With r²SCAN+rVV10, we obtain for AuO₂ (space group R-3m, no. 166) a cell volume per atom of 12 A^3/atom.
With PET-OMAD-S (machine-learned potential), we obtain for Ca3SiS (space group Pm-3m) a cell volume per atom of 28 A^3/atom.
With PBE+U, we obtain for Li₄MnF₈ (space group P2, no. 3) a cell volume per atom of 12 A^3/atom.
As measured, ZrP (Fm-3m) at ambient pressure has a volume of 18.30 Å³/atom (diffraction). With PET-OMAD-S (machine-learned potential), we obtain for ZrP (space group Fm-3m, no. 225) (at 7.5 GPa) a cell volume per atom of 17 A^3/atom.